Crystal  Symmetry  System  Theory  Remark  Result  lab value
Pt$_{5}$Ni$_{3}$  Cmm2, no. 35  -  MEAM (force field)  -  volume 13.6 Å³/atom  -
MnBi$_{2}$Se$_{2}$Te$_{2}$  R3m, no. 160  (0001) biaxial strain, ε = -1%  DFT (PBE)  -  calculated band gap 0.71 eV  -
K$_{2}$AgF$_{4}$  I4/mmm, no. 139  (110) biaxial strain, ε = +1.5%  DFT (PBEsol)  -  volume 17.5 Å³/atom  unstrained K2AgF4 (Cmce): volume = 17.95 Å³/atom (200 K, diffraction)
Cs$_{2}$PbSnCl$_{6}$  P4/m, no. 83  -  DFT (PBE)  -  volume 36.2 Å³/atom  -
In$_{4}$AlGaSe$_{6}$  -  two-dimensional structure  HSE06@PBE  doubtful  E$_{vac}$ − E$_{CBM}$ 3.87 eV  -
Hf$_{3}$SnO$_{8}$  I$\bar{4}$2m, no. 121  -  HSE06+D3(BJ)-ATM  -  calculated lowest direct bandgap 5.357 eV  -
ZrTiSiGe  Pmmm  -  TPSS  -  D(E) averaged from about 0.2 eV below to about 0.2 eV above E$_{F}$ 0.511 states/eV per atom; average Fermi velocity 4.093 10⁵ m/s  -
Ba$_{2}$ZrSnO$_{6}$  P4/mmm, no. 123  cell parameters taken from Sr$_{2}$ZrSnO$_{6}$  vdW-DF-cx  -  calculated lowest direct bandgap 3.937 eV  unstrained BaZr0.5Sn0.5O3 (alloy, Pm-3m): band gap = 4.2 eV (UV-vis diffuse reflectance at room temperature)